DFT results

Pb3CdSSe3 [P4mm]
functional: DFT-PBEsol
V/N: 26.2 Å³ per atom

Hf2TiSi2 [C2/m]
functional: PET-OMat-S (machine-learned potential)
V/N: 17.5 Å³ per atom

Ca₂MgNi₄Al₃ [P4̄m2, no. 115]
functional: PET-OMAD-S (machine-learned potential)
V/N: 16.9 Å³ per atom

Ni₂Ge [P6₃/mmc, no. 194]
functional: PET-OMAD-S (machine-learned potential)
V/N: 11.4 Å³ per atom

CoPtCu5 [Cm], -1% biaxial strain in the (001) plane
functional: EAM (force field)
V/N: 11.6 Å³ per atom

Cs₂SCl₄Br₂ [I4/mmm, no. 139]
functional: DFT-r2SCAN
V/N: 31.7 Å³ per atom

C₄Br₄S₃ [P1̄, no. 2]
functional: HSE06+D3(BJ)
V/N: 22.6 Å³ per atom

SbNO [Cc, no. 9]
functional: DFT-r2SCAN
V/N: 20.1 Å³ per atom

Ga3Al2P4Sb [Imm2], +3% biaxial strain in the (001) plane
functional: DFT-PBEsol
V/N: 22.4 Å³ per atom

B1 ZnO, ε_[111] = -1.5%, uniaxial
functional: DFT-HSE06
V/N: 9.7 Å³ per atom
experimental value: unstrained ZnO (P63mc): volume = 11.90 Å³/atom (298 K, diffraction)

LaNbCo4 [F-43m]
functional: DFT-PBEsol
V/N: 13.6 Å³ per atom

CaAgTeF [P4/nmm, no. 129]
functional: DFT-PBEsol
V/N: 20.1 Å³ per atom

ordered Sn₀.₅Si₂.₅C [Pmm2, no. 25]
functional: PET-OMAD-S (machine-learned potential)
V/N: 14.5 Å³ per atom

In₄Al₃N₆Sb [R3m, no. 160]
functional: PET-OMAD-S (machine-learned potential)
V/N: 15.3 Å³ per atom

LaCu2AsP [Cmmm]
functional: DFT-r2SCAN
V/N: 17.9 Å³ per atom

Pd₆CoSi₇ [P4/mmm, no. 123]
functional: PET-OMat-S (machine-learned potential)
V/N: 13.8 Å³ per atom

In₂Ge₂Te₇ [C2/m, no. 12]
functional: DFT-PBEsol
V/N: 35.8 Å³ per atom

SrLaPd₂As₂ [Imm2, no. 44]
functional: DFT-PBEsol
V/N: 22.2 Å³ per atom

CsCl-type RhIn [Pm-3m], +1.5% uniaxial strain along [111]
functional: DFT-PBEsol
V/N: 16.3 Å³ per atom
experimental value: unstrained RhIn (Pm-3m): volume = 16.32 Å³/atom (diffraction)

AsOF [P4₁2₁2, no. 92]
functional: DFT-PBEsol
V/N: 14.4 Å³ per atom

KRuO₃ [P2₁/c, no. 14], -0.5% biaxial strain parallel to (001)
functional: DFT-PBEsol
remark: doubtful: the cell isn't fully relaxed
V/N: 19.6 Å³ per atom

KLaTi₂O₆ [Fm3̄m, no. 225]
functional: LDA+U
V/N: 11.5 Å³ per atom

HfTe [P4/nmm, no. 129], +2.4% biaxial strain parallel to (001)
functional: HSE06+D3(BJ)
remark: doubtful: it relaxed to a cell whose proportions differ from the given one's by over 8%
V/N: 22.6 Å³ per atom

MgCdPbHgSe4 [I-4]
functional: DFT-PBEsol
V/N: 30.2 Å³ per atom

TaRuFeIn [F-43m]
functional: HISS
V/N: 14.8 Å³ per atom

PtSi₂O₄ [P2₁/c, no. 14]
functional: r2SCAN+rVV10
V/N: 10.5 Å³ per atom

Y₃InS₆ [Cmc2₁, no. 36], ε_[100] = -1.5%, uniaxial
functional: DFT-r2SCAN
V/N: 23.4 Å³ per atom

K₂Ge₂Se₅ [P2₁/c, no. 14]
functional: r2SCAN+rVV10
V/N: 31.0 Å³ per atom
experimental value: volume = 31.09 Å³/atom (100 K, diffraction)

V₂W₂Mo₃ [C2/m, no. 12]
functional: PET-MAD-S 1.6 (machine-learned potential)
V/N: 15.1 Å³ per atom

ZnAl₃AsSe₄ [P1, no. 1]
functional: DFT-r2SCAN
V/N: 24.0 Å³ per atom

In₆Te₂Se₃S [P3m1, no. 156]
functional: r2SCAN+D3(BJ)
V/N: 31.0 Å³ per atom

TiSOCl6 [P-1], at 3 GPa
functional: PET-OMAD-S+D3(BJ) (machine-learned potential)
V/N: 19.6 Å³ per atom